Simulation summary

PBE gives ordered In$_{0.5}$Al$_{0.5}$As$_{0.5}$Sb$_{0.5}$(11$\bar{2}$0) surface (space group No. 160) (8.8 Å film) an average nearest-neighbor distance of 2.570 angstrom, a slab thickness between the outermost nuclei of 7.228 angstrom and a closest atom–atom distance of 2.444 angstrom.
MACE-MPA-0 (machine-learned potential) predicts that hexagonal Laves phase ZrOs$_{2}$ has a volume per atom of 17.0 Å³/atom. Experimentally, it has a volume of 16.57 Å³/atom (diffraction).
rVV10 predicts that a nanosheet of molybdomenite (lead selenite) (2 layers) has an average nearest-neighbor distance of 1.872 angstrom, a thickness between the outermost atoms of 7.261 angstrom and a mean interlayer spacing ⟨d⟩ of 4.219 angstrom.
MACE-MPA-0 (machine-learned potential) predicts that Ta$_{4}$SiC$_{3}$ (space group No. 221) has a Debye characteristic temperature from elastic data of 540.0 K.
PBE+D3(BJ) predicts that Cs$_{3}$BrI$_{2}$(100) surface (space group No. 65) (12.6 Å film) has a CBM depth below vacuum of 1.38 eV.
r²SCAN+D4 gives neutral H$_\text{i}$ in body-centered cubic gold (32-atom cell, from the pure elements) (remark: doubtful: it includes the strain energy of another functional's geometry) a formation energy E$_{f}$ of 0.85 eV.
LDA gives the (100) surface of PdNi3 (space group Pmmn) (6.2 Å film) a magnetization M of 0.60 Bohr magnetons per atom.
PBEsol predicts that Ru$_{2}$RhPt intermetallic (space group No. 156) has an a-axis length of 2.704 angstrom and a lattice constant c of 17.46 angstrom.
PBE gives a neutral Mg-on-Cd antisite in MgCdSe2 (space group I-42d) (32-atom cell, from the pure elements) (remark: doubtful: it includes the strain energy of another functional's geometry) a formation energy E$_{f}$ of -1.31 eV.
PBE gives Si$_{2}$GeN$_{4}$(010) surface (space group No. 11) (6.0 Å film) an E$_{vac}$ − E$_{VBM}$ of 6.15 eV.
PBE+D3(BJ) predicts that a nanosheet of SrSbSe$_{2}$F (space group No. 129) (2 layers) has a theoretical VBM–CBM gap of 0.00 eV.
r²SCAN gives zinc metasilicate(100) surface (space group No. 12) (11.8 Å film) an E$_{vac}$ − E$_{VBM}$ of 6.64 eV.